Crystal  Symmetry  System  lab value  Method  Remark  Result
PdSeS  P21/c  neutral Pd vacancy (site 1 of 2), 24-atom cell  -  PW91  -  theoretical ε(lowest unoccupied) − ε(highest occupied) 0.000 eV
NaYbS2(11-20) surface  R-3m, No. 166  3.9 Å thick film  -  DFT (PBEsol)  4f levels left out  electron affinity (EA) 2.68 eV
CuInSeS  Cc  (010) surface, 11.9 Å film  -  HSEsol  -  electron affinity (EA) 4.32 eV
B4N3P(0 1 0) surface  Cm, No. 8  5.2 Å thick film  -  DFT (PBEsol)  -  ionization potential (IP) 5.61 eV
silica(1 0 0) surface  I41/amd, No. 141  3.5 Å thick film  SiO2 (amorphous): ionisation energy 9.4 eV  PBE+D3  -  ionization potential (IP) 8.04 eV
ordered GeS0.5Se0.5  -  aluminum on the germanium site (Al_Ge) (next to 2 S and 1 Se) in a sheet, 6.25% Al doping  -  LAK  doubtful  WF 3.90 eV
MoSiC2  P-4m2, No. 115  neutral silicon vacancy (V_Si), 32-atom simulation cell  -  DFT (PBEsol)  -  electronic density of states near the Fermi level (within about 0.4 eV) 0.542 states/eV per atom
tetragonal lead titanate  -  -  a = 3.903, c = 4.154 Å (tetragonal perovskite, 293 K)  DFT (PBEsol)  doubtful  c-axis length 4.260 Å
anatase titanium dioxide  I41/amd, No. 141  -  volume 11.17 Å³/atom (diffraction)  r2SCAN meta-GGA  -  mean atomic volume 11.4 A^3/atom
ScInO3  R-3, No. 148  titanium on the scandium site (Ti_Sc), 25% Ti doping  -  DFT (PBE)  -  a-axis lattice constant 5.451 Å; c-axis length 14.63 Å; avg. dopant–NN distance (6 neighbors) 2.047 Å; per-atom volume change ΔV/V_0 -0.452 %
ordered Sr0.5Ca0.5ZrAl4  Cm, No. 8  -  -  DFT (PBEsol)  -  electronic density of states near the Fermi level (within about 0.4 eV) 0.482 states/eV per atom
CsK5Cl6  C2/m, No. 12  -  -  DFT (PBE)  -  VRH shear modulus G 8.54 GPa; VRH Young's modulus 21.71 GPa; isotropic Poisson ratio (VRH) 0.271
FeNiB2(0 1 0) surface  P21/m, No. 11  6.0 Å thick film  -  PET-OMat-S (machine-learned potential)  -  surface energy γ 2.82 J/m2
BaMg14Ga  Amm2, No. 38  cadmium on the magnesium site (Cd_Mg) (site 1 of 7), 1-in-28 replacement  -  DFT-LDA  -  substitution energy -0.23 eV
sillimanite (Al2SiO5)  Pnma, No. 62  neutral silicon antisite on the aluminum site (Si_Al) (6-fold site), 32-atom supercell, elemental reference states  -  DFT-LDA  doubtful: it includes the strain energy of another functional's geometry  ΔE_f 4.96 eV
sodium chloride  -  (001)-oriented film, thickness ≈ 14 Å  -  DFT (PBE)  -  electron affinity (EA) 1.60 eV
Hf2TiCN2  Imm2, No. 44  -  -  SevenNet-l3i5 (machine-learned potential)  -  mean atomic volume 11.4 A^3/atom
Ge2Sc2Se5  P-3m1, No. 164  -  -  rev-vdW-DF2  -  E_form -1.04 eV/atom
YSc2N3  Immm  (001) surface, 9.8 Å film  -  HSEsol  -  ionization potential (IP) 4.19 eV
AuCuAl2(1 0 0) surface  P21/m, No. 11  18.6 Å thick film  -  DFT (PBEsol)  -  theoretical bandgap energy 0.00 eV
Cu3Au-type VPt3  -  tungsten on the vanadium site (W_V), 1-in-8 replacement  -  r2SCAN meta-GGA  doubtful: it includes the strain energy of another functional's geometry  substitution energy 1.24 eV
La2ScInO6(0 1 0) surface  P21/c, No. 14  8.8 Å thick film  -  DFT (PBEsol)  -  surface energy γ 1.12 J/m2
scandium monosulfide  -  (001)-oriented film, ca. 8 Å thick, outermost scandium exchanged for tin  -  DFT (PBEsol)  -  electronic density of states near the Fermi level (within about 0.2 eV) 0.435 states/eV per atom
ordered MoS1.5Se0.5  Cm, No. 8  tantalum on the molybdenum site (Ta_Mo) (site 4 of 4), 25% Ta doping  MoS1.5Se0.5 (alloy, P63/mmc): optical gap 1.79 eV (1 layer, photoluminescence)  GFN1-xTB (tight binding)  -  theoretical widest gap in the density of states around E_F 0.913 eV; theoretical ε(lowest unoccupied) − ε(highest occupied) 0.000 eV
hexagonal yttrium oxide(0001) surface  P-3m1, No. 164  17.7 Å thick film  Y2O3 (Ia-3): electron affinity 1.84 eV  DFT-LDA  -  electron affinity (EA) 2.38 eV
PbFCl-type BaFCl  -  neutral fluorine vacancy (V_F), 24-atom supercell, elemental reference states  -  r2SCAN meta-GGA  -  ΔE_f 6.71 eV
indium(1 1 0) surface  Im-3m, No. 229  7.9 Å thick film  In (tetragonal, I4/mmm): work function 4.12 eV  DFT-LDA  -  WF 4.31 eV
21R-silicon carbide  -  gallium on the silicon site (Ga_Si) (site 2 of 7), 4.76% Ga doping  undoped SiC (21R, R3m): band gap 2.86 eV (exciton energy gap, at 4.2 or 6 K)  DFT (PBEsol)  -  theoretical widest gap in the density of states around E_F 1.529 eV; theoretical ε(lowest unoccupied) − ε(highest occupied) 0.000 eV
InCu3O2  R-3m, No. 166  fluorine on the oxygen site (F_O), 1-in-8 replacement  -  revPBE  doubtful: it includes the strain energy of another functional's geometry  substitution energy -0.63 eV
alpha-NaS  P-62m  -  formation enthalpy -397 kJ/mol for Na2S2 (298 K)  DFT-LDA  doubtful: it includes the strain energy of another functional's geometry  E_form -0.92 eV/atom
NbWSi4(1 0 0) surface  C2/m, No. 12  4.0 Å thick film  -  DFT-LDA  -  electronic density of states near the Fermi level (within about 0.2 eV) 0.886 states/eV per atom
CoAuIn4(11-20) surface  R-3m, No. 166  6.8 Å thick film  -  r2SCAN meta-GGA  doubtful: it includes the strain energy of another functional's geometry  surface energy γ 0.89 J/m2